Computed values

Compound & Symmetry & Case & Theory & Remark & Result & observed \\
\hline
SiGeS$_4$ & C2 & - & MACE-MPA-0 (machine-learned potential) & - & shear modulus (Hill average) 15.46 GPa; Young's modulus (Hill average) 37.83 GPa; highest zone-centre vibration of the computed cell 485.3 cm⁻¹; energy relative to the I-4 order 3.166 meV/atom; Poisson's ratio (Hill average) 0.223; longitudinal speed of sound in a polycrystal 4.085 km/s & - \\
PbCdSn2TeSe3 & Pmmm & - & MACE-MPA-0 (machine-learned potential) & - & volume 29 Å³ per atom & - \\
Pu$_4$As$_3$P & Pm$\bar{3}$m & +1.5% biaxial strain in the (001) plane & LDA (VWN) & - & density of states within about 0.2 eV of the Fermi level 3.929 states/eV per atom; spin polarisation near the Fermi level 98.06 %; largest spin moment on one atom 4.729 μB & - \\
C$_6$Al$_2$Cl$_{10}$N$_2$S$_4$ & P$\bar{1}$ & - & HSE06+D3 & - & longest distance from S to its first shell of neighbours 1.703 Å & - \\
Ta$_3$Nb$_4$Ir$_6$ & R$\bar{3}$m & on the lattice of Ta3Nb4Co6 & r2SCAN & - & density of states within about 0.4 eV of the Fermi level 0.674 states/eV per atom & - \\
Ag$_9$Li & Pmmm & on the lattice of Ag9Cu & MGGAC & doubtful: the k-mesh, or the interpolation on it, may be too coarse & density of states within about 0.2 eV of the Fermi level 0.253 states/eV per atom & - \\
CoPtNi4Al8 & P2/m & - & TM & doubtful: it includes the strain energy of another functional's geometry & formation energy -0.6 eV per atom & - \\
PS & P$\bar{3}$m1 & - & r2SCAN+D3(BJ) & - & volume 18 Å³ per atom & PS (C2/c): volume 23.57 Å³/atom (diffraction) \\